Q: What does PBE give for the MgTiAgTl (110) surface (F-43m, #216) (7.2 Å thick film)?
A: The work function is 4.11 eV.

Task: estimate the PBE result for the Hf2Ta3C5 (110) surface (I4/mmm, #139) (9.1 Å thick film).
Answer: work function 3.53 eV

Task: estimate the WC result for the rock salt TiN (001) surface (14.9 Å thick film).
Answer: work function 2.96 eV
When TiN (Fm-3m) is measured, the work function is 3.74 eV (approximate value).

Task: estimate the PBEsol result for the ordered Ta0.5Nb0.5C (11-20) surface (R-3m, #166) (4.7 Å thick film).
Answer: work function 4.17 eV

Task: estimate the r2SCAN result for the (100) surface of TiMoC (I-4m2) (4.2 Å film).
Answer: work function 3.95 eV

Q: What does PBEsol give for the HfZrCO (11-20) surface (R3m, #160) (9.7 Å thick film)?
A: The work function is 3.18 eV.

Q: What does PBEsol give for the AgAuSSe (11-20) surface (R3m, #160) (6.0 Å thick film)?
A: The work function is 5.33 eV.

Task: estimate the LDA result for the B2 LaHg (110) surface (11.1 Å thick film).
Answer: work function 3.27 eV

Q: What does r2SCAN give for the ThRu2Ge2 (100) surface (I4/mmm, #139) (8.5 Å thick film)?
A: The work function is 4.23 eV.

Q: What does PBE give for the (110) surface of PtNi5 (Pmmm) (4.2 Å film)?
A: The work function is 5.14 eV.

Task: estimate the r²SCAN+D3(BJ)-ATM result for the ordered In0.5Ga0.5Sb (010) surface (Cm, #8) (11.4 Å thick film).
Answer: work function 4.32 eV

Task: estimate the PBE result for the Co2NiSi6 (100) surface (Immm, #71) (5.7 Å thick film).
Answer: work function 4.87 eV

Q: What does r2SCAN give for the PdZnAl4 (11-20) surface (R-3m, #166) (8.3 Å thick film)?
A: The work function is 4.49 eV.

Q: What does LDA give for the (110) surface of Nb (Im-3m) (11.5 Å film)?
A: The work function is 4.78 eV.
As measured, it has a work function of 4.63 eV ((110) face).

Q: What does PBEsol give for the ordered Hf0.5Zr0.5N (10-10) surface (R-3m, #166) (4.6 Å thick film)?
A: The work function is 3.88 eV.

Q: What does LDA give for the C49 TiSi2 (001) surface (5.3 Å thick film)?
A: The work function is 4.67 eV.
In experiments on TiSi2 (Fddd), the work function is 3.95 eV.

Task: estimate the r2SCAN result for the (001) surface of Sr2CuO3 (Immm) (12.7 Å film).
Answer: work function 1.98 eV

Task: estimate the PBE result for the (001) surface of PtCu2Al2 (C2/m) (13.4 Å film).
Answer: work function 3.79 eV

Task: estimate the PBE result for the (110) surface of Li (Im-3m) (14.6 Å film).
Answer: work function 3.22 eV
Experimentally, Li (Im-3m) has a work function of 2.9 eV.

Task: estimate the PBEsol result for a 2D sheet of ordered WTe1.5S0.5 (remark: doubtful).
Answer: work function 4.58 eV

Task: estimate the r2SCAN result for the SrAlSi (11-20) surface (P-6m2, #187) (6.4 Å thick film) (remark: doubtful).
Answer: work function 3.54 eV

Task: estimate the r2SCAN result for the (11-20) surface of NbSiC2 (R3m) (9.6 Å film).
Answer: work function 3.94 eV

Q: What does PBEsol give for the orthorhombic NiGe (100) surface (Pnma, #62) (8.1 Å thick film)?
A: The work function is 4.69 eV.

Q: What does PBEsol give for a 2D sheet of VOCl (Pmmn, #59) (2 monolayers)?
A: The work function is 5.04 eV.